Rh2O3(III)-type In2O3 was studied in HSE06@PBE, where its calculated VBM–CBM gap equals 2.28 eV. Measurements on In2O3 (cubic, Ia-3) find a band gap of 2.8 eV. Sr2NI (R-3m) was studied in HSE06@PBE, where its calculated VBM–CBM gap equals 2.76 eV. MoZrSe4 (P-6m2, hexagonal) (ε_biax = -1% in the (0001) plane) was studied in LDA, where its calculated VBM–CBM gap equals 0.00 eV. In2GaAlN4 (Cm, monoclinic) (ε_biax = +2% in the (001) plane) was studied in HSE06@PBE, where its calculated VBM–CBM gap equals 1.64 eV. CdAl4 (R-3m, rhombohedral) (+2% uniaxial deformation along [11-20]) was studied in r2SCAN, where its calculated VBM–CBM gap equals 0.00 eV. Within WC, Cd2SnGeO6 (R3, rhombohedral) (at a pressure of 16 GPa) is found to have a calculated VBM–CBM gap of 1.27 eV. Within PBEsol, Co3PdFe3 (R3, rhombohedral) is found to have a calculated VBM–CBM gap of 0.00 eV. In4Ga2P3As3 (Cm, monoclinic) (ε_biax = -0.5% in the (001) plane) was studied in PBEsol, where its calculated VBM–CBM gap equals 0.24 eV. Within HSE06@PBE, ordered InCl0.5Br0.5 (P4/mmm, tetragonal) is found to have a calculated VBM–CBM gap of 1.70 eV. Within PBE0@PBE, 4H-SiC (P63mc) (at 15 GPa) is found to have a calculated VBM–CBM gap of 3.87 eV. In experiments on SiC (4H, P63mc) at ambient pressure, the band gap is 3.2 eV (scanning tunnelling spectroscopy). Pb2NiWO6 (Fm-3m, cubic) (+1% uniaxial deformation along [001]) was studied in PBEsol, where its calculated VBM–CBM gap equals 0.83 eV. Within HSE06, TiO2-II (Pbcn, orthorhombic) (-0.8% uniaxial deformation along [001]) is found to have a calculated VBM–CBM gap of 4.17 eV. Measurements on TiO2 (Pbcn) find a band gap of 3.18 eV (powder, nanostructure, valence-loss EELS and UV-VIS diffuse reflectance). Within HSE06@PBE, AlP (R-3m) (on the lattice of GaP) is found to have a calculated VBM–CBM gap of 1.19 eV. As measured, unstrained AlP (F-43m) has a band gap of 2.45 eV (300 K, indirect). Within HSE06, a sheet of TiSSe (on the lattice of SnSSe) is found to have a calculated VBM–CBM gap of 1.12 eV. LaYO3 (P3m1, trigonal) was studied in PBE0@PBE, where its calculated VBM–CBM gap equals 6.67 eV. Mg3Zr2O7 (Cmc21, orthorhombic) (in the Mg3Ti2O7 lattice) was studied in HSEsol, where its calculated VBM–CBM gap equals 6.00 eV. Within HSE06@PBE, SrLaZnTaO6 (F-43m, cubic) is found to have a calculated VBM–CBM gap of 5.36 eV. Within PBE, ordered W0.5Mo0.5N (P-3m1, trigonal) (+0.5% uniaxial deformation along [0001]) is found to have a calculated VBM–CBM gap of 0.00 eV. Within HSE06, ScP (P63/mmc, hexagonal) is found to have a calculated VBM–CBM gap of 0.00 eV. In the lab, ScP (Fm-3m) shows a band gap of 1.1 eV. ZrNb4C2N3 (R-3m, rhombohedral) (at a pressure of 5 GPa) was studied in r2SCAN, where its calculated VBM–CBM gap equals 0.00 eV. RbNbS3 (Amm2, orthorhombic) was studied in PBE (remark: doubtful: the gap is so narrow that the bands may be crossed or inverted), where its calculated VBM–CBM gap equals 0.10 eV. Ge2As2Te5 (P-3m1, trigonal) (ε_biax = -0.8% in the (0001) plane) was studied in LDA, where its calculated VBM–CBM gap equals 0.16 eV. Zr3GeO8 (I-42m, tetragonal) (ε_biax = +1.6% in the (001) plane) was studied in PBEsol, where its calculated VBM–CBM gap equals 3.87 eV. Within optB88-vdW, WTaS4 (P-6m2) (at 1.5 GPa) is found to have a calculated VBM–CBM gap of 0.00 eV.